- SrAg6Sn2 in P4/mmm: r2SCAN meta-GGA calculated E_gap 0.0 eV
- Lu3AlO6 in R-3: G0W0 with spin-orbit coupling calculated E_gap 6.7 eV
- ZnHfN2 in P3m1: r²SCANh calculated E_gap 3.3 eV
- Ag3Pb2Cl7 in Cm: HSE06 hybrid DFT calculated E_gap 3.7 eV
- ZrSe5 in Cmcm: vdW-DF3-opt2 calculated E_gap 0.0 eV
- Ca3Ir2Ge3 in Cmcm: r2SCAN meta-GGA calculated E_gap 0.0 eV
- CoBe2 in Cmcm: r2SCAN meta-GGA calculated E_gap 0.0 eV
- AgPtO2 in P2/m: evGW0 calculated E_gap 1.6 eV
- Mg3Ga2Se6 in R3: HSE06 hybrid DFT calculated E_gap 2.4 eV
- ScInTe3 in Cmc2_1: HSE06 hybrid DFT calculated E_gap 1.3 eV
- MnP-type nickel monosilicide: r2SCAN meta-GGA calculated E_gap 0.0 eV; vs expt.: band gap 0 eV (a metal, no gap)
- In5As3Se3 in Cm: r²SCAN+rVV10 calculated E_gap 0.7 eV
- Ni2Mn3O8 in C2/m: HSE06 hybrid DFT calculated E_gap 3.0 eV
- BaCa2P2 in P-3m1: HSE06 hybrid DFT calculated E_gap 2.2 eV
- Li4TiO4 in Cmcm: HSE06 hybrid DFT calculated E_gap 6.5 eV
- Bi2Ge3O9 in P6_3/m: HSEsol calculated E_gap 4.6 eV